Calculated properties

Calculations on L10 FeNi [P4/mmm] with WC yield a magnetic moment per atom of 1.56 μ_B/atom. When FeNi (alloy, Fm-3m) is measured, the saturation moment per atom is 1.64 μB (magnetic induction).

With PBE, we obtain for trigonal CoPdNi(112̄0) [P3m1] (7.8 Å film) a magnetic moment per atom of 0.95 μ_B/atom.

With LDA, we obtain for hexagonal MnFeP [P-62m] a magnetic moment per atom of 1.38 μ_B/atom.

With r2SCAN, we obtain for the (11-20) surface of LiCrSSe [R3m] (7.2 Å film) a magnetic moment per atom of 0.75 μ_B/atom.

With PW91, we obtain for tetragonal CoCuAl₂(110) [P4/mmm] (4.0 Å film) a magnetic moment per atom of 0.20 μ_B/atom.

With RPBE, we obtain for trigonal CoNiCu(112̄0) [P3m1] (4.9 Å film) a magnetic moment per atom of 0.82 μ_B/atom.

Calculations on tetragonal Li₆VBr₄Cl₄ [I4/mmm] with rSCAN yield a magnetic moment per atom of 0.20 μ_B/atom.

Calculations on orthorhombic Cu₂SeSO₈ [Amm2] with PBE yield a magnetic moment per atom of 0.17 μ_B/atom.

Calculations on Ti2TaWCo8 [P3m1] with PBE (remark: doubtful) yield a magnetic moment per atom of 0.35 μ_B/atom.

With PBEsol, we obtain for the (111) surface of L12 FeNi3 [Pm-3m] (6.0 Å film) a magnetic moment per atom of 1.24 μ_B/atom.

With HSE03, we obtain for orthorhombic TiTa₂NbO₈(010) [Imm2] (10.3 Å film) (remark: doubtful) a magnetic moment per atom of 0.15 μ_B/atom.

With LDA, we obtain for monoclinic Cr₃Fe₂ [C2/m] (remark: doubtful) a magnetic moment per atom of 0.65 μ_B/atom.

With PBEsol, we obtain for MoFePt2 [P4/mmm] a magnetic moment per atom of 0.82 μ_B/atom.

Calculations on cubic MoNiSi(110) [F4̄3m] (5.9 Å film) with PBE yield a magnetic moment per atom of 0.00 μ_B/atom.

With PBE, we obtain for a (010) film of Ni2GeSi (about 12 Å thick (on the ordered crystal's own axes), with Ti for the outermost Ge) a magnetic moment per atom of 0.05 μ_B/atom.

With PBEsol, we obtain for orthorhombic TiTaO₄ [Cmmm] a magnetic moment per atom of 0.09 μ_B/atom.

Calculations on a sheet of Cd2FeCoBr8 with r2SCAN (remark: doubtful: the cell isn't fully relaxed) yield a magnetic moment per atom of 0.58 μ_B/atom.

Calculations on monoclinic Fe₂Ni₃(100) [C2/m] (7.2 Å film) with PBEsol yield a magnetic moment per atom of 1.51 μ_B/atom.

With PBE+D2, we obtain for rutile VO₂(001) (7.0 Å film) a magnetic moment per atom of 0.20 μ_B/atom.

Calculations on tetragonal GdC₂ with r²SCAN+rVV10 (remark: not the ground state) yield a magnetic moment per atom of 2.33 μ_B/atom.

With PBE, we obtain for monoclinic Mn₂AlSb(001) [P2₁] (9.9 Å film) a magnetic moment per atom of 1.36 μ_B/atom.

Calculations on orthorhombic CoFe(010) [Cmmm] (8.1 Å film) with RPBE yield a magnetic moment per atom of 2.28 μ_B/atom.

Calculations on the (11-20) surface of CsCrS2 [R-3m] (7.3 Å film) with PBE yield a magnetic moment per atom of 0.75 μ_B/atom.

Calculations on a (111)-cut slab of PtFe₃ (about 8 Å thick) with r2SCAN yield a magnetic moment per atom of 2.32 μ_B/atom.

Calculations on monoclinic Ca₂ZnCoSi₄O₁₂ [C2] with PBEsol yield a magnetic moment per atom of 0.15 μ_B/atom.

With PBE, we obtain for trigonal CdMnTe₂(112̄0) [P3̄m1] (8.5 Å film) a magnetic moment per atom of 1.25 μ_B/atom.

Calculations on rhombohedral Fe₈SnGeSi₆ [R3] with PBE yield a magnetic moment per atom of 0.50 μ_B/atom.

With PBE, we obtain for rhombohedral MnZrO₃ [R3c] (remark: not the ground state) a magnetic moment per atom of 1.00 μ_B/atom.

With PBEsol, we obtain for Co5Cu [Cm] a magnetic moment per atom of 1.36 μ_B/atom.

Calculations on trigonal VSn₃S₈ [P3̄m1] with PBE+D3(BJ) yield a magnetic moment per atom of 0.09 μ_B/atom.

Calculations on a 2D form of GeCrTe₃ with RPBE yield a magnetic moment per atom of 0.60 μ_B/atom.

With revPBE, we obtain for rhombohedral RuVO₃ [R3c] a magnetic moment per atom of 0.20 μ_B/atom.